Simulation summary

GFN1-xTB (tight binding) gives wurtzite GaAs (space group P63mc) (+1.2% uniaxial strain along [0001]) a min. optical phonon freq. at Γ (imag. as negative) of 48.36 cm-1.
DFT-PBE predicts that SnSi5C2Ge4 (space group Cm) (+2.4% uniaxial strain along [100]) has a DOS near E_F (about ±0.4 eV) of 0.073 states/eV per atom, an E_strained − E_unstrained of 4.220 meV atom⁻¹ and a σ (uniaxial, tension positive) of 3.091 GPa.
MACE-MPA-0 (machine-learned potential) predicts that PtSi (space group Pmmn) has an average volume per atom of 14.4 Å³ per atom. Experiment gives PtSi (Pnma) a volume of 14.79 Å³/atom (diffraction).
PET-MAD-S 1.6 (machine-learned potential) predicts that TiHfO4 (space group F-43m) (+0.5% biaxial strain in the (001) plane) has an average volume per atom of 26.9 Å³ per atom.
DFT-PBEsol predicts that Pt₂CuAl (space group P4/mmm, tetragonal) has a DOS near E_F (about ±0.2 eV) of 0.188 states/eV per atom and a mean Fermi velocity ⟨v_F⟩ of 5.950 10⁵ m/s.
GLLB-SC predicts that ilmenite CdTiO3 (space group R-3) (+2% biaxial strain in the (0001) plane, other dimensions held) has a theoretical electronic band gap of 5.14 eV. Experiment gives CdTiO3 (R-3) a band gap of 4.03 eV (film, 174.85 nm, UV-Vis transmission).
PET-OMat-S (machine-learned potential) gives MoAl₂ (space group I4/mmm, tetragonal) (remark: without LO-TO splitting) a highest optical phonon frequency at Γ of 335 cm-1.
DFT-PBEsol predicts that NbWMo₆ (space group Pmmm, orthorhombic) (+3.6% uniaxial strain along [100]) has a DOS near E_F (about ±0.2 eV) of 0.544 states/eV per atom.
optB86b-vdW predicts that Ti₂MoCN₂ (space group Imm2, orthorhombic) has a DOS near E_F (about ±0.2 eV) of 0.417 states/eV per atom.
DFT-PBEsol gives SnPbGe₂ (space group P4̄m2, tetragonal) (remark: without LO-TO splitting) a highest optical phonon frequency at Γ of 211 cm-1.
DFT (LDA) gives CaHF (space group F4̄3m, cubic) a theoretical lowest direct band-gap energy E_dir of 4.826 eV.
DFT-PBEsol gives Pb₃HgSe₄ (space group R3m, rhombohedral) a formation enthalpy of -0.26 eV per atom.
DFT-PBEsol predicts that CaAgZn (space group C2/m, monoclinic) (-0.75% biaxial strain in the (001) plane) has an average volume per atom of 21.0 Å³ per atom.
DFT (LDA) gives ordered TlMg₀.₅Zn₀.₅H₃ (space group Fm3̄m, cubic) (+2.4% biaxial strain in the (110) plane) a m_e* of 0.25 m0.
DFT-PBEsol predicts that Na₂SO (space group P31m, trigonal) (remark: doubtful: it includes the strain energy of another functional's geometry) has a formation enthalpy of -1.03 eV per atom.
DFT-r2SCAN predicts that a 2D form of MoReS₄ (+6% biaxial strain in its plane) has an average nearest-neighbour interatomic distance of 2.415 Å, a geometric thickness (center to center of the outermost atoms) of 2.938 Å, a shortest bond length from Mo to its first coordination sphere of 2.441 Å and a first-shell Mo bond distance (max.) of 2.463 Å.
DFT-PBEsol predicts that ordered Cd₀.₂Zn₀.₈S (space group R3m, rhombohedral) has an a of 3.844 Å, a cell length c of 47.61 Å, a density of 4.369 g/cm^3 and an average nearest-neighbour interatomic distance of 2.337 Å.
DFT-HSE06 predicts that a 2D form of TiMoSeTe₃ (on the lattice of WMoSeTe3) has a theoretical electronic band gap of 0.00 eV.
PBE+U predicts that H2InFeO4 (space group Pm) has a net spin moment of 0.00 μB per atom.
DFT-PBE gives a sheet of TaAsCl (+3.2% uniaxial strain along a shortest lattice vector) (remark: doubtful: the cells may differ in a second way, such as a distortion that only some of them made, so their differences needn't come from the stated change) a DOS near E_F (about ±0.2 eV) of 0.429 states/eV per atom, an E_strained − E_unstrained of -10.04 meV atom⁻¹ and a uniaxial stress (tension positive) of -1.462 N/m.
DFT-PBE gives CsScMo2O8 (space group P-3m1) (+1% uniaxial strain along [1-100], other dimensions held) an average nearest-neighbour interatomic distance of 1.933 Å, a shortest bond length from Sc to its first coordination sphere of 2.107 Å and a first-shell Sc bond distance (max.) of 2.113 Å.
optB88-vdW gives YScIn2N4 (space group Pmm2) (+1.6% uniaxial strain along [100]) a m_e* of 0.18 m0.
PET-MAD-S 1.6 (machine-learned potential) predicts that PbCdSeTe (space group R3m, rhombohedral) (remark: without LO-TO splitting) has a highest optical phonon frequency at Γ of 135 cm-1.
DFT-PBEsol predicts that Ba₂InTaO₆ (space group P4/mmm, tetragonal) (-1% biaxial strain in the (110) plane) has an E_strained − E_unstrained of 2.492 meV atom⁻¹ and an average in-plane stress (tensile positive) of -2.914 GPa.